Simulation summary

DD-RSH-CAM+SOC run on orthorhombic Cd3ZnTe3S (space group Pmm2), uniaxially strained by +1% along [001] finished: theoretical VBM–CBM gap = 1.4 eV
MS-B86bl run on tetragonal Ni2InSn (space group P4/mmm) finished: theoretical VBM–CBM gap = 0.0 eV
HSE run on rhombohedral CdGaBiTe (space group R3m), fixed CdAlBiTe cell finished: theoretical VBM–CBM gap = 0.0 eV
HSE run on half-Heusler NbRuSb (space group F-43m), -3.6% biaxial strain in the (001) plane finished: theoretical VBM–CBM gap = 0.8 eV
GW (G0W0 from HSE06) run on tetragonal Cs2KZrOBr5 (space group I4mm) finished: theoretical VBM–CBM gap = 5.9 eV
PBEsol0 run on PbTe (space group P63/mmc), +1.6% uniaxial strain along [11-20], other dimensions held finished: theoretical VBM–CBM gap = 0.9 eV [observed: unstrained PbTe (Fm-3m): band gap = 0.3 eV (approximate)]
r²SCAN+rVV10 run on HgBi2 (space group P-3m1) finished: theoretical VBM–CBM gap = 0.0 eV
r²SCAN run on hexagonal Ti4GeC2Sb (space group P-6m2) finished: theoretical VBM–CBM gap = 0.0 eV
HSE run on Bi2SiO5 (space group Cmc21), -2% uniaxial strain along [100] finished: theoretical VBM–CBM gap = 3.9 eV
r²SCAN run on orthorhombic Sc2InGaN4 (space group Cmmm), +2.4% (100) biaxial strain finished: theoretical VBM–CBM gap = 0.5 eV
HSE12 run on monoclinic Ac4N2O2BrCl (space group Cm) finished: theoretical VBM–CBM gap = 3.0 eV
GGA-PBEsol run on orthorhombic Ga2Al3P3As2 (space group Imm2), at 1 GPa finished: theoretical VBM–CBM gap = 1.3 eV
MN15 run on hexagonal RbAgS (space group P6_3/mmc) finished: theoretical VBM–CBM gap = 2.7 eV
HSE run on triclinic LuMoO4Br (space group P-1), uniaxially strained by +1.6% along [001] finished: theoretical VBM–CBM gap = 3.3 eV
AK13 run on ilmenite-type magnesium metagermanate (space group R-3) finished: theoretical VBM–CBM gap = 5.3 eV [observed: MgGeO3 (Pbca): optical gap = 5.68 eV (polycrystal, 295 K, diffuse reflectance)]
vdW-DF3-opt2 run on orthorhombic Ca2PN3 (space group Cmc2_1) finished: theoretical VBM–CBM gap = 2.3 eV